First-principles data

tetragonal Mo2Ta2CN in I-4m2
functional: DFT (PBEsol)
a: 4.334 Å
unit-cell parameter c: 8.023 Å

tetragonal CuBa2HgO4 in P4/mmm, antimony substituting for mercury, 1 in 4
functional: DFT (LDA)
a: 3.805 Å
unit-cell parameter c: 9.306 Å
average of the 2 shortest interatomic distances from the doping site: 1.931 Å
volume change per atom: -1.035 %

Ge3Si3N8 in P-6
functional: DFT (PBEsol)
a: 7.834 Å
unit-cell parameter c: 2.994 Å

orthorhombic ZnAu3 in Cmce
functional: DFT (PBE)
a: 16.94 Å
cell parameter along the b axis: 5.691 Å
unit-cell parameter c: 5.677 Å
experimental value: a = 16.65, b = 5.585, c = 5.594 Å (diffraction, on the paper's own axes)

trigonal ordered AlTe0.25Se0.25S0.5 in P3m1, silicon substituting for aluminum (site 3 of 4), 1 in 16
functional: PBE+D3(BJ)
a: 3.727 Å
unit-cell parameter c: 16.06 Å
average of the 4 shortest interatomic distances from the doping site: 2.339 Å
volume change per atom: -0.688 %

Ba2LaTaO6 in R-3, F substituting for O, 16.7% F
functional: DFT (PBEsol)
a: 6.180 Å
unit-cell parameter c: 14.97 Å
d_avg (doped site to nearest atom): 2.229 Å
volume change per atom: 2.117 %

rhombohedral ZrHfCN in R3m, germanium substituting for carbon, 1 in 7
functional: DFT (r2SCAN)
a: 3.308 Å
unit-cell parameter c: 16.18 Å
average of the 6 shortest interatomic distances from the doping site: 2.497 Å
volume change per atom: 4.048 %

thenardite (disodium sulfate), nitrogen substituting for oxygen, 1 in 16
functional: DFT (r2SCAN)
a: 5.886 Å
cell parameter along the b axis: 9.780 Å
unit-cell parameter c: 12.29 Å
d_avg (doped site to nearest atom): 1.559 Å
volume change per atom: 1.185 %

orthorhombic ordered Zr0.25Ti0.75Si2 in Amm2, germanium substituting for silicon (next to 2 Si and 4 Ti), 12.5% Ge
functional: DFT (r2SCAN)
a: 7.200 Å
cell parameter along the b axis: 3.585 Å
unit-cell parameter c: 14.04 Å
average of the 6 shortest interatomic distances from the doping site: 2.549 Å
volume change per atom: 1.695 %

hexagonal trisodium phosphide in P63/mmc, silicon substituting for phosphorus, 1 in 6
functional: DFT (r2SCAN)
a: 4.955 Å
unit-cell parameter c: 8.891 Å
average of the 11 shortest interatomic distances from the doping site: 3.119 Å
volume change per atom: 2.804 %

ScIn2AlN4 in P-42m, Cd substituting for In, 12.5% Cd
functional: DFT (PBE)
a: 4.858 Å
unit-cell parameter c: 4.813 Å
average of the 4 shortest interatomic distances from the doping site: 2.248 Å
volume change per atom: 0.265 %

orthorhombic ordered Sn0.25Ge0.75 in Pmn21
functional: DFT (PBE)
a: 4.214 Å
cell parameter along the b axis: 6.956 Å
unit-cell parameter c: 7.313 Å
crystal density: 5.215 g/cm^3
nearest-neighbor distance averaged over all atoms: 2.536 Å
minimum interatomic distance excluding H atoms: 2.491 Å

rock-salt stannous sulfide in Fm-3m, lead substituting for tin, 1 in 16
functional: DFT (PBEsol)
a: 5.752 Å
average of the 6 shortest interatomic distances from the doping site: 2.916 Å
volume change per atom: 0.550 %

Mo2Se3Te in P3m1, Sb substituting for Se (site 2 of 3), under -1.5% of biaxial strain in the (0001) plane, 1 in 27
functional: PBE+D3(BJ)
a: 3.281 Å
unit-cell parameter c: 13.00 Å
average of the 3 shortest interatomic distances from the doping site: 2.735 Å
volume change per atom: -0.306 %

tetragonal ZrHf2CN2 in I4/mmm, titanium substituting for zirconium, 1 in 5
functional: DFT (PBEsol)
a: 3.199 Å
unit-cell parameter c: 13.70 Å
average of the 6 shortest interatomic distances from the doping site: 2.237 Å
volume change per atom: -1.389 %

orthorhombic LaAsTe in Pnma, selenium substituting for arsenic, 25% Se
functional: DFT (PBEsol)
a: 7.745 Å
cell parameter along the b axis: 4.252 Å
unit-cell parameter c: 10.13 Å
average of the 2 shortest interatomic distances from the doping site: 2.542 Å
volume change per atom: 1.258 %